Sc15In32GaO72 (scandium indium gallium oxide) in #143 / r2SCAN meta-GGA / volume: 12.4 Å³ per atom
Ir8La16Ni7O48Sn in #2 / r2SCAN+U / volume: 12.5 Å³ per atom
Zn(H2PO2)2 (zinc hypophosphite) in #51 / r2SCAN+rVV10 / volume: 11.2 Å³ per atom
delafossite YCuO2 in R-3m / HSE06 hybrid DFT / volume: 15.3 Å³ per atom
V7In in I4/mmm / r2SCAN meta-GGA / volume: 14.9 Å³ per atom
ZrTaO4 (zirconium tantalum oxide) in #14 / HSE06 hybrid DFT / volume: 12.2 Å³ per atom
As3Ge2SbZn2 in #5 / r2SCAN+rVV10 / volume: 23.6 Å³ per atom
Rb2U2O7 in P21/c / r2SCAN meta-GGA / volume: 17.9 Å³ per atom; vs expt.: volume 17.53 Å³/atom (diffraction)
Zr2C (dizirconium carbide) in #166 / r2SCAN meta-GGA / volume: 17.3 Å³ per atom
LiNiSnO4 (lithium nickel tin oxide) in #74 / r2SCANh / volume: 10.8 Å³ per atom
intermetallic La11Rh4In9 in #65 / r2SCAN+rVV10 / volume: 27.3 Å³ per atom
PdSe2 (palladium diselenide) in #15 / HSE06 hybrid DFT / volume: 21.2 Å³ per atom; vs expt.: PdSe2 (Pbca): volume 21.20 Å³/atom (diffraction)
NiAs-type vanadium phosphide / r2SCAN meta-GGA / volume: 14.0 Å³ per atom; vs expt.: volume 13.62 Å³/atom (diffraction)
Ba3Ni2O6 (barium nickel oxide) in #139 / r2SCAN meta-GGA / volume: 14.9 Å³ per atom
TlBiSe2 (thallium bismuth selenide) in #141, spin-paired calculation / r2SCAN meta-GGA / volume: 29.3 Å³ per atom
Mo3Ni2N in P4132 / r2SCAN meta-GGA / volume: 12.0 Å³ per atom; vs expt.: volume 12.17 Å³/atom (diffraction)